formula & symmetry & case & theory & remark & result & measured \\
\hline
WNi$_5$Cu$_3$ & Amm2, orthorhombic & (0 0 1) facet & r²SCAN & on the second side of (001), next to Cu & r2SCAN H$_2$O* dissociation barrier 0.90 eV; r2SCAN activation energy for H$_2$O dissociation from the gas phase 0.55 eV; E$_{ads}$(dissociated H$_2$O, adjacent fragments, r2SCAN) -0.26 eV; H$_2$O dissociation TS energy (r2SCAN) 0.55 eV & - \\
Na$_3$InO$_3$ & P$\bar{1}$, triclinic & - & HSE & - & E$_{form}$ -1.39 eV atom⁻¹ & - \\
RaSiP2 & C2/c & - & r²SCANh & - & calculated E$_g$^dir 2.07 eV; calculated E$_g$^SOC 1.64 eV; crystallographic density D$_x$ 4.90 g/cm³; ΔE vs. competing phases 20 meV atom⁻¹ & - \\
LiCu15B16OSe31 & P1 & - & r²SCANh & - & ΔE vs. competing phases 31 meV atom⁻¹ & - \\
TiVGeSi$_3$ & C2, monoclinic & - & GGA-PBEsol & - & E$_{form}$ -0.54 eV atom⁻¹ & - \\
sodium yttrium sulfide & R$\bar{3}$m, rhombohedral & - & r²SCAN+rVV10 & - & calculated energy gap 2.64 eV & NaYS2 (R-3m): band gap = 4.01 eV (doped, band edge in photoluminescence excitation) \\
Ti$_4$O$_5$ & I4/m, tetragonal & - & GGA-PBEsol & - & V/N 9.8 Å³/atom & - \\
dicobalt trioxide & Pbcn, orthorhombic & - & r²SCAN+U & - & V/N 8.2 Å³/atom & - \\
Pd$_2$GaGe & P2$_1$/m, monoclinic & - & r²SCAN & - & crystallographic density D$_x$ 9.29 g/cm³; ΔE vs. competing phases 25 meV atom⁻¹; energy of cohesion 4.24 eV atom⁻¹; DOS at E$_F$ 0.30 per eV per atom & - \\
Ag$_8$Hg$_3$HfSn$_3$TcTe$_8$Se$_8$ & C2, monoclinic & - & r²SCAN+rVV10 & - & E$_{form}$ -0.20 eV atom⁻¹ & - \\
Hg9Cd9Zn2Te4S16 & P-4 & - & r²SCAN+rVV10 & - & V/N 26.2 Å³/atom & - \\
BaLa$_2$Ni$_6$B$_6$C$_3$ & I4/mmm, tetragonal & (1 1 2) facet, no spin & r²SCAN & - & electron work function 3.07 eV & - \\